First-principles data

Task: estimate the r2SCAN, from the Fermi surface result for Al5CoFe4 (P4/mmm).
Answer: mean plasma frequency 2.78 eV

Task: estimate the r2SCAN+U+rVV10 result for CuVO7Se2 (P21/c).
Answer: magnetic moment 0.00 μB per atom

Q: What does HSE06+D3 give for ordered Hg0.2Zn0.8Te (R3m)?
A: The formation energy is -0.45 eV per atom.

Task: estimate the a fit to the RPA's screening (on r2SCAN's bands) result for CaY2S4 (Pnma).
Answer: inverse range of the screening 1.27 Å⁻¹

Q: What does r2SCAN+rVV10 give for Bi2Au2Cs (C2/m)?
A: The magnetic moment is 0.00 μB per atom.

Task: estimate the derived from HSE06, and from the study of doping limits (r2SCAN+rVV10, against HSE06's band edges) result for Cd5Te4S (R3m).
Answer: span between the two doping limits 1.95 eV

Measurements on Bi2Se3 (R-3m) find a volume of 28.38 Å³/atom (diffraction).
Task: estimate the SCAN result for rhombohedral Bi2Se3.
Answer: volume 29.7 Å³ per atom

Task: estimate the DFT-r2SCAN result for neutral Vac_O in SnMnSb2O8 (Cmmm) (O-rich).
Answer: formation energy 3.24 eV

Q: What does DFT-r2SCAN give for a (10-10)-oriented Ba3N surface (P63/mcm) (remark: on (10−10), next to Ba)?
A: The barrier to splitting adsorbed N2 in r2SCAN is 2.10 eV, the barrier to splitting gaseous N2 in r2SCAN is 1.12 eV, the energy of N2's fragments side by side in r2SCAN is 0.17 eV and the transition-state energy for splitting N2 in r2SCAN is 1.124 eV.

Q: What does a hydrogen-like model (on r2SCAN's band mass) give for Ag_i in rock-salt BaO (remark: a hydrogen-like estimate)?
A: The defect's donor level, below the conduction-band bottom is 0.00 eV and the defect's deepest level, from the nearer band edge is 0.00 eV.

Task: estimate the r2SCAN+rVV10 result for PtRb2C2 (P-3m1).
Answer: formation energy -0.13 eV per atom

Task: estimate the DFT-HSE06 result for BaB4Se7 (Pmn21).
Answer: calculated least direct gap 3.06 eV and calculated band gap with spin-orbit coupling 2.95 eV

Q: What does r2SCAN+rVV10 give for LaSr2N2 (R-3m)?
A: The barrier to sliding is 0.58 meV/Å² and the barrier to sliding, at the harder gap if there are two is 0.58 meV/Å².

Task: estimate the r2SCAN+rVV10 result for InZnCsSe3 (Cmcm).
Answer: volume 28.6 Å³ per atom

Task: estimate the DFT-r2SCAN result for Al4NiLa (Pmma).
Answer: formation energy -0.51 eV per atom

Task: estimate the G0W0@r2SCAN, before the exciton result for FeSi2 (Cmce).
Answer: calculated band gap by G0W0, before the exciton 1.18 eV

Task: estimate the DFT-r2SCAN result for a (001)-oriented Ir2Ru surface (Immm).
Answer: work function 4.83 eV

Q: What does r2SCAN+rVV10 give for Ir2Y5Te2 (Cmce)?
A: The shear modulus is 31 GPa and the Young's modulus is 81 GPa.

Q: What does DFT-r2SCAN give for Sn8Pd40Y7Pr (I4/mmm)?
A: The formation energy is -0.70 eV per atom.

Q: What does DFT-HSE06 give for SnBeAsP (Cc)?
A: The calculated least direct gap is 1.52 eV and the calculated band gap with spin-orbit coupling is 1.32 eV.

Task: estimate the r2SCAN+rVV10 result for ZrCu3Se3 (P-1).
Answer: density 6.73 g/cm³, energy above competing phases 167 meV/atom and cohesive energy 4.37 eV/atom

Task: estimate the DFT-PBEsol result for O_i in PdNi2Nb8Sb4 (I-42m).
Answer: binding energy of one added O atom 1.65 eV, volume that one added O atom takes up 7.2 Å³ and change of the cell's net moment with one O atom added 0.00 μB

Q: What does r2SCAN+rVV10 give for Na2AuSb2 (C2/m)?
A: The formation energy is -0.40 eV per atom.

Task: estimate the r2SCAN+U result for Ba2Co(PO4)2 (P21/c).
Answer: largest atomic moment 2.62 μB, magnetisation 0.00 T and lead of parallel spins over the best other order -1 meV per magnetic atom